Computed values

compound	symmetry	case	functional	volume [Å³ per atom]	experiment
antifluorite Mg$_{2}$Pb	-	+2% strain applied along the [110] axis	EAM (force field)	30.6	unstrained Mg2Pb (Fm-3m): volume 26.38 Å³/atom (293 K, diffraction)
Ge3Si3N8	Pm	+0.75% biaxial strain in the (100) plane	PBE	11.7	-
diamond cubic Si	Fd$\bar{3}$m	-	PBE	20.5	volume 20.02 Å³/atom (300 K, diffraction)
hexagonal Sc$_{3}$RhCo$_{2}$Sn$_{3}$	P$\bar{6}$2m	-	PBE	18.3	-
trigonal EuZn$_{2}$CSe	P3m1	-	MACE-MPA-0 (machine-learned potential)	17.9	-
monoclinic Al$_{4}$PAs$_{3}$	Cm	-	PBE	22.8	-
tetragonal SiGe$_{3}$	P$\bar{4}$m2	-	GFN1-xTB (tight binding)	23.7	-
monoclinic Si$_{5}$GeN$_{8}$	Cc	-1.6% strain applied along the [100] axis	r2SCAN	10.6	-
tetragonal CaPbW$_{2}$O$_{8}$	I$\bar{4}$	P = 15 GPa	r2SCAN+SOC	12.2	-
L12 TaRh3	Pm-3m	-	PBE	14.7	volume 14.38 Å³/atom (diffraction)
rhombohedral Ba$_{3}$IrMn$_{2}$O$_{9}$	R3m	-3% (0001) biaxial strain	PBEsol	12.4	-
orthorhombic TiTa	Cmmm	-2.4% strain applied along the [100] axis	EAM (force field)	17.8	-
8H-SiC	P6$_{3}$mc	-	PBEsol	10.4	volume 10.34 Å³/atom (8-layer polytype, diffraction)
monoclinic CuCrHfSe$_{4}$	P2/m	-	SCAN	20.4	-
NaBiTi2O6	P4mm	+1.5% biaxial strain in the (001) plane	PW91	12.7	-
orthorhombic PtNiAlAs	Pmn2$_{1}$	-0.75% (001) biaxial strain	PBE	15.1	-